DFT results

Calculations on Ru2TiSi (Fm-3m) with r²SCANh yield a calculated band-gap energy of 0.6 eV. In experiments on it, the band gap is 0.24 eV (polycrystal).
Calculations on TmAgSe2 (P-42_1m) with r²SCAN yield a modulus of rigidity (G) of 31 GPa and a Young's modulus E of 79 GPa.
Calculations on Zr6Hg2C5 (R-3m) with r²SCAN yield a density ρ of 8.40 g cm⁻³, a decomposition energy (negative if stable) of -6 meV/atom, a cohesion energy of 6.48 eV per atom and a total DOS at the Fermi energy of 0.24 per eV per atom.
Calculations on Mg2IrCu3 (R-3m) with r²SCAN yield an enthalpy of formation of -0.2 eV per atom.
Calculations on LiLa3MgO6 (R-3c) with HSE yield a calculated E_g^dir of 5.36 eV.
With GW (G₀W₀@r²SCAN), we obtain for Zn8(NH2)3(OH)2F11 (P1) (start: r²SCAN) a calculated band-gap energy of 6.6 eV.
With r²SCAN+rVV10, we obtain for CdI2-type nickel ditelluride a modulus of rigidity (G) of 27 GPa and a Young's modulus E of 69 GPa.
With r²SCAN, we obtain for the (0001) surface of Re3Ir4 (P63/m) an E_surf of 2.9 J/m².
Calculations on CaCdSi2P4 (Pc) with HSE yield a mean atomic volume of 22 A^3/atom.
Calculations on ordered HfGe0.4Si0.6O4 (I-4) with r²SCAN yield a net spin moment of 0.0 μ_B/atom.
Calculations on Zn2Be5O7 (C2) with HSE yield a calculated band-gap energy of 6.0 eV.
With GGA-PBEsol, we obtain for the (20-21) facet of AlTi2TaN4 (P6_3/mmc) an E_surf of 2.2 J/m².
With r²SCAN, we obtain for Pd8Ge (I4/mmm) a density ρ of 11.49 g cm⁻³, a decomposition energy (negative if stable) of 43 meV/atom, a cohesion energy of 4.23 eV per atom and a total DOS at the Fermi energy of 1.17 per eV per atom.
Calculations on Be incorporated on the Al sublattice (Be_Al) in CsMgAlTe3 (C2/c) with the study of a defect (r²SCAN+rVV10, against HSE06's band edges, with one trapped carrier's self-interaction removed) yield an E_f(defect) at E_F = (E_V + E_C)/2 for the most favorable chemical potentials of 0.47 eV.
With r²SCAN+rVV10, we obtain for NaNbMo2S6 (P-3) a net spin moment of 0.0 μ_B/atom.
Calculations on the (110) facet of RhSn (P2_13) with r²SCAN yield a workfunction of 4.7 eV.